{"formula": "C1 N2 Ru6", "sg": "P312, trigonal", "case": "on the lattice of Ta6CN2", "xc": "GGA-PBEsol", "mean distance to the nearest neighbour [Å]": 2.136, "mean distance from the Ru site to its 3 nearest neighbours [Å]": 2.150}
{"formula": "fluorite-type CoSi2", "sg": "Fm-3m", "case": "at 3 GPa", "xc": "r²SCAN", "lowest optical phonon at the zone centre (negative if imaginary) [cm⁻¹]": 349.5}
{"formula": "Al2PAs", "sg": "R3m", "case": "+1.5% uniaxial strain along [0001]", "xc": "GW (G0W0 from PBE)", "calculated smallest direct gap [eV]": 2.944}
{"formula": "CoPt", "sg": "Pm-3m", "xc": "EAM (force field)", "remark": "doubtful: the cell is unstable against strain in DFT", "shear modulus (Hill average) [GPa]": 40.94, "Young's modulus (Hill average) [GPa]": 116.0, "elastic constant C11 [GPa]": 245.6, "elastic constant C12 [GPa]": 226.7, "elastic constant C44 [GPa]": 95.85, "measured": "CoPt (phase not stated): Young's modulus = 196.13 GPa (tempered after quenching, partly ordered)"}
{"formula": "S1 Se3 Sn4 Te4", "case": "two-dimensional structure, +2% biaxial strain in its plane", "xc": "GGA-PBE", "remark": "doubtful", "electron affinity [eV]": 6.01}
{"formula": "Al1 Ga1 In2 S6", "sg": "P-6m2, hexagonal", "xc": "HSE06@PBE", "calculated smallest direct gap [eV]": 1.033}
{"formula": "Se5 Te1 Zn6", "sg": "P3m1, trigonal", "xc": "SevenNet-0 (machine-learned potential)", "volume [Å³/atom]": 24.6}
{"formula": "Mo1 Se8 Ta2", "sg": "Cmmm, orthorhombic", "xc": "PET-OMAD-S (machine-learned potential)", "volume [Å³/atom]": 28.2}
{"formula": "CuPt-ordered InAlP2", "sg": "R3m", "xc": "GFN1-xTB (tight binding)", "volume [Å³/atom]": 23.8}
{"formula": "Hf1 Zr1", "sg": "P-6m2, hexagonal", "case": "+3% biaxial strain in the (0001) plane, other dimensions held", "xc": "PET-MAD-S 1.6 (machine-learned potential)", "energy relative to the unstrained cell [meV/atom]": 27.21, "mean in-plane stress, positive in tension [GPa]": 6.007}
{"formula": "Ca1 Ga2 Pb2 Zr1", "sg": "Amm2, orthorhombic", "xc": "PET-OMat-S (machine-learned potential)", "energy of formation [eV/atom]": -0.23}
{"formula": "Au1 Cu1 Sn2", "sg": "P-31m, trigonal", "xc": "PET-OMat-S (machine-learned potential)", "shear modulus (Hill average) [GPa]": 34.27, "Young's modulus (Hill average) [GPa]": 88.27, "elastic constant C11 [GPa]": 110.4, "elastic constant C12 [GPa]": 45.92, "elastic constant C13 [GPa]": 46.07, "elastic constant C33 [GPa]": 128.5}
{"formula": "Nd2CuO4-type La2PdO4", "xc": "GGA-PBE", "density of states within about 0.2 eV of the Fermi level [states/eV per atom]": 0.255}
{"formula": "Al2AsN", "sg": "P4/mmm", "case": "-4.5% uniaxial strain along [100], other dimensions held", "xc": "LDA", "remark": "without LO-TO splitting", "top optical phonon [cm-1]": 502}
{"formula": "Co1 F3 K1", "sg": "P4/mmm, tetragonal", "xc": "r²SCAN", "remark": "doubtful: the run may have ended in a false, metastable or unconverged electronic or spin state", "density of states within about 0.4 eV of the Fermi level [states/eV per atom]": 0.699, "largest spin moment on one atom [μB]": 2.731, "measured": "ordered moment = 3.33 μB (powder, for Co, neutron diffraction)"}
{"formula": "K2Hg3Ge2Te8", "sg": "C2", "xc": "PBE+D3(BJ)", "remark": "doubtful: the gap is so narrow that the bands may be inverted", "mean electron mass [m_e]": 0.52}